First-principles data

With LDA, we obtain for TiCuAl2 (P4/mmm) (remark: without LO-TO splitting) a highest optical phonon frequency at Γ of 399 1/cm.
Calculations on TaPSe (Immm) with r2SCAN yield a lattice parameter a of 3.496 Å, a lattice parameter b of 4.877 Å, a c lattice constant of 12.30 Å, a mass density of 9.210 g/cm3, a mean NN distance of 2.550 Å and a mean interatomic distance between selenium and its 4 nearest neighbouring atoms of 2.724 Å.
Calculations on Ti2MoPd3Ge3 (Amm2) with r2SCAN yield a lattice parameter a of 3.767 Å, a lattice parameter b of 11.23 Å, a c lattice constant of 6.554 Å, a mass density of 8.729 g/cm3 and a mean NN distance of 2.540 Å.
Calculations on SrB2PtO6 (R-3) (+3% biaxial strain in the (11-20) plane, other dimensions held) with PBEsol yield a lowest q = 0 optical phonon frequency ν_opt (minus sign if imaginary) of 98.41 1/cm, an orientationally averaged electronic relative permittivity εr,∞ of 4.556 and a long-wavelength refractive index n∞ averaged over polarisation directions of 2.134.
With r2SCAN+D3(BJ)-ATM, we obtain for BaCdBO3F (P-6) a cell volume per atom of 14.8 Å^3/atom.
Calculations on Ba2VO4 (I4/mmm) (+3% biaxial strain in the (100) plane) with HSE03 yield a magnetization M of 0.14 μB per atom.
With PBEsol+D3(BJ), we obtain for ordered MgS0.2Se0.8 (Immm) a hole conductivity effective mass (directional harmonic mean) of 0.581 m_e.
Calculations on HgIn2SnI4 (C2/m) with r2SCAN yield a cell volume per atom of 38.6 Å^3/atom.
With r2SCAN, we obtain for Mg4CuAg (P4/mmm) an E_form of -0.10 eV per atom.
With PET-MAD-S 1.6 (machine-learned potential), we obtain for Ga7N5As2 (R3m) a lowest q = 0 optical phonon frequency ν_opt (minus sign if imaginary) of 33.51 1/cm.
Calculations on Ta5W (P4/mmm) with HSE06 yield a lowest q = 0 optical phonon frequency ν_opt (minus sign if imaginary) of 42.42 1/cm.
Experiment gives KOsF6 (R-3) a volume of 15.14 Å³/atom (diffraction). Calculations on KOsF6 (R-3m) with r2SCAN yield a cell volume per atom of 15.1 Å^3/atom.
Calculations on InGaAlP3 (C2221) (on the lattice of InGaAlAs3) with GW (G₀W₀@r2SCAN) yield a theoretical minimum direct band gap of 1.833 eV.
Calculations on Ga3AlP2As2 (P3m1) (+2.4% uniaxial strain along [1-100], other dimensions held) with GFN1-xTB (tight binding) yield an energy relative to the unstrained structure of 4.439 meV atom⁻¹ and a uniaxial tensile stress (negative in compression) of 2.570 GPa.
With LDA, we obtain for KNa2Au3SbP (R3m) a bulk modulus B0 of 38 GPa.
With PBEsol, we obtain for NaBC (P6_3/mmc) a cell volume per atom of 9.5 Å^3/atom.
With r2SCAN, we obtain for Hf4TaW3Si4 (I-42m) a mass density of 12.68 g/cm3, a mean NN distance of 2.682 Å, a lattice parameter a of 5.322 Å, a c lattice constant of 14.41 Å, a mean interatomic distance between tantalum and its 8 nearest neighbouring atoms of 2.668 Å and a mean interatomic distance between tungsten and its 8 nearest neighbouring atoms of 2.660 Å.
Calculations on Cu2CdPbS2Se2 (C2) with r2SCAN yield a cell volume per atom of 23.7 Å^3/atom.
Calculations on SnSi5C6 (P3m1) (-2.4% biaxial strain in the (0001) plane) with r2SCAN (remark: without LO-TO splitting) yield a highest optical phonon frequency at Γ of 970 1/cm.
Calculations on ordered CdSn0.5Ge0.5P2 (I-4) with MS-B86bl (remark: doubtful: it includes the strain energy of another functional's geometry) yield an E_form of -0.08 eV per atom.
Calculations on ZrIrCoAl (F-43m) with SevenNet-l3i5 (machine-learned potential) yield an E_form of -0.71 eV per atom.
With PBEsol, we obtain for Sr2CaRuSe6 (I4/m) (remark: without LO-TO splitting) a highest optical phonon frequency at Γ of 266 1/cm.
Calculations on ZnSc4As4S (R3m) with PET-OMat-S (machine-learned potential) yield a C44 of 2.44 GPa and a polycrystalline Poisson's ratio ν (Hill average) of 0.448.
Calculations on MgSiAs2 (Cm) with PET-MAD-S 1.6 (machine-learned potential) yield an E_form of -0.36 eV per atom.